PBEsol+DMFT gives Hf1 Pd1 (space group Pmma) a largest long-lived d-shell local moment in the paramagnetic state of 0.007 μ_B, a largest instantaneous d-shell magnetic moment of 0.830 μ_B and a quasiparticle mass enhancement of 1.009.
MACE-MPA-0 (machine-learned potential) gives Cd1 Ni1 Rh1 Sn1 (space group F-43m) a Voigt–Reuss–Hill shear modulus of 22.23 GPa, a VRH Young's modulus of 62.98 GPa, a stiffness matrix element C11 of 134.7 GPa, a stiffness matrix element C12 of 121.3 GPa, a stiffness matrix element C44 of 46.71 GPa and a VRH Poisson's ratio of 0.416.
CAM-B3LYP predicts that akimotoite (MgSiO3) (space group R-3) has a calculated energy band gap of 11.57 eV. As measured, MgSiO3 (enstatite, Pbca) has a band gap of 8.8 eV (300 K, normal-incidence specular reflectance).
HSE predicts that C2 Ge1 Mo4 Sb1 (space group P-6m2) (lattice fixed to that of Nb4GeC2Sb) has a density of states within about 0.2 eV of the Fermi energy of 0.475 states/eV per atom.
r²SCAN gives Al1 Ga2 Rh3 (space group P4/mmm) (lattice fixed to that of Co3Ga2Al) a lowest optical-branch frequency at the BZ center (negative for an imaginary mode) of 139.1 cm⁻¹.
HSE gives Al3 Ni2 Ta1 (space group P4/mmm) a density of states within about 0.2 eV of the Fermi energy of 0.273 states/eV per atom.
r²SCAN gives Ag2 Cu1 S4 Sn1 (space group I-4) a density of 4.925 g/cm³, an average nearest-neighbour interatomic distance of 2.356 angstrom, a lattice constant a of 5.707 angstrom, a lattice parameter c of 10.89 angstrom and an average distance from the Sn site to its 4 nearest neighbors of 2.431 angstrom.
vdW-DF-cx predicts that ordered IrIn0.5Ga0.5 (space group P4/mmm) has a lowest optical-branch frequency at the BZ center (negative for an imaginary mode) of 74.74 cm⁻¹.
PET-MAD-S 1.6 (machine-learned potential) predicts that P1 V3 (space group Pm-3n) (remark: without LO-TO splitting) has a highest phonon wavenumber at q = 0 (without LO–TO splitting) of 330 cm⁻¹.
GAM gives chalcopyrite AgInS2 (space group I-42d) (-3% biaxial strain in the (001) plane) a cell volume per atom of 25.8 Å³/atom. In the lab, unstrained AgInS2 (I-42d) shows a volume of 24.16 Å³/atom (diffraction).
optB86b-vdW predicts that Mg2Y3Sn (space group P-3m1) has a cell volume per atom of 26.1 Å³/atom.
GGA-PBEsol gives C1 N1 V2 (space group Amm2) a cell volume per atom of 9.3 Å³/atom.
GFN1-xTB (tight binding) gives Pb3 Se3 Sn1 Te1 (space group R3m) (-3% biaxial strain parallel to (0001)) a lowest optical-branch frequency at the BZ center (negative for an imaginary mode) of 22.26 cm⁻¹.
r2SCAN+D4 predicts that Al1 B1 O4 Zn1 (space group I-4) (-0.8% biaxial strain parallel to (001)) has a calculated energy band gap of 4.84 eV.
GGA-PBEsol gives Nb5 Ta4 (space group P-3m1) a lowest optical-branch frequency at the BZ center (negative for an imaginary mode) of 62.44 cm⁻¹, an ab-plane electron-phonon resistivity at 300 K of 19.02 μΩ-cm, an e-ph resistivity at 300 K (I ∥ c) of 19.37 μΩ-cm, an electron-phonon mass enhancement parameter λ of 1.098 and an electronic mean free path ℓ at 300 K of 2.755 nm.
PBEsol+DMFT gives Al2 Co2 Ge1 (space group C2/m) a calculated energy band gap of 0.00 eV.
M06-SX predicts that B1 InP has a density of states within about 0.2 eV of the Fermi energy of 0.378 states/eV per atom and an average Fermi velocity of 8.593 10⁵ m/s.
PET-OMat-S (machine-learned potential) gives Fe2SnGe (space group P4/mmm) a Voigt–Reuss–Hill shear modulus of 46.83 GPa, a VRH Young's modulus of 126.6 GPa, a stiffness matrix element C11 of 200.4 GPa, a stiffness matrix element C12 of 127.1 GPa, a stiffness matrix element C13 of 96.17 GPa and a stiffness matrix element C33 of 236.7 GPa.
HSEsol gives Ag1 Sn2 (space group Fm-3m) (remark: without LO-TO splitting) a highest phonon wavenumber at q = 0 (without LO–TO splitting) of 122 cm⁻¹.
HSE gives Mg3 Pd1 Si2 Y3 (space group P-62m) a calculated energy band gap of 0.00 eV.
GGA-PBEsol predicts that C1 Ge2 Pb2 Sn1 (space group I-4m2) (+1.8% [001]/[110] shear strain) has a lowest optical-branch frequency at the BZ center (negative for an imaginary mode) of 33.78 cm⁻¹.
GGA-PBEsol gives Cd2 P4 Si1 Sn1 (space group I-4) (remark: doubtful) a static dielectric constant κ of 14.4.
r2SCAN+SOC predicts that In1 Sr4 Zn1 (space group P4/mmm) (+1.2% axial strain in the [001] direction) has a cell volume per atom of 39.3 Å³/atom.
GGA-PBEsol predicts that trigonal BaSi2 (uniaxial strain ∥ [0001]: +2.4%, transverse dimensions constant) (remark: doubtful) has a strain energy Es of 3.309 meV per atom.
r²SCAN predicts that Al1 Cu1 Ni2 (space group I4/mmm) (-1% biaxial strain parallel to (001)) (remark: without LO-TO splitting) has a highest phonon wavenumber at q = 0 (without LO–TO splitting) of 338 cm⁻¹.
PBEsol+DMFT predicts that W3RhAl4 (space group Cmmm) has a largest long-lived d-shell local moment in the paramagnetic state of 0.015 μ_B, a largest instantaneous d-shell magnetic moment of 1.107 μ_B and a quasiparticle mass enhancement of 1.010.
GGA-PBEsol predicts that Au6 Ga1 Hf3 Zn2 (space group Immm) has a density of states within about 0.4 eV of the Fermi energy of 0.324 states/eV per atom.
WC gives Ag4 Cu1 Pd1 (space group Pmmm) (remark: doubtful) a density of states within about 0.2 eV of the Fermi energy of 0.268 states/eV per atom.
HSE gives Al2 As2 Ga1 In1 Sb2 (space group Pm) (+0.75% biaxial strain parallel to (010)) a calculated minimum direct energy gap of 0.677 eV, a strain energy Es of 1.203 meV per atom and an average of the two in-plane principal stresses (tension taken as positive) of 0.938 GPa.
AM05 gives Mo4 Ta1 W3 (space group Pmmm) (remark: doubtful: it includes the strain energy of another functional's geometry) a formation enthalpy of -0.06 eV/atom.
MACE-MPA-0 (machine-learned potential) predicts that Cd2 S3 Te1 Zn2 (space group R3m) has a cell volume per atom of 25.3 Å³/atom.
GGA-PBEsol gives F6 Hf1 Mg1 (space group C2/m) a cell volume per atom of 15.8 Å³/atom.